GaIn$_{2}$Cu$_{3}$Se$_{6}$ [C2]; HSE; calculated smallest direct band-gap energy E$_{g}$,dir 1.00 eV; density 5.57 g cm⁻³; energy relative to competing phases 3 meV atom⁻¹
rock-salt quicklime [Fm-3m]; r²SCAN; κ$_{ph}$,a (300 K, r2SCAN BTE) 28.25 W m⁻¹ K⁻¹; κ$_{L}$ along b at 300 K (r2SCAN, phonon BTE) 28.25 W m⁻¹ K⁻¹; c-axis lattice thermal conductivity at 300 K from the Boltzmann transport equation with r2SCAN 28.25 W m⁻¹ K⁻¹; phonon mean free path at 50% cumulative lattice thermal conductivity at 300 K (BTE, r2SCAN) 33.5 nm; isotropic average of the lattice thermal conductivity tensor at 300 K without isotopic disorder (phonon Boltzmann equation, r2SCAN meta-GGA) 29.46 W m⁻¹ K⁻¹; Γ$_{4ph}$/Γ$_{total}$ of heat-carrying phonons at 300 K (r2SCAN, BTE) 10.2 % [measured: thermal conductivity 27 W/(m K) (300 K), thermal conductivity 14 W/(m K) (ceramic, pore-free)]